Simulation summary

- chalcopyrite copper gallium disulfide: r²SCAN0 calculated direct gap E_g,dir 3.108 eV; vs measured: band gap = 2.43 eV (chalcopyrite)
- MgHgS2 [R-3m]: GW (G0W0@r²SCAN) calculated direct gap E_g,dir 3.675 eV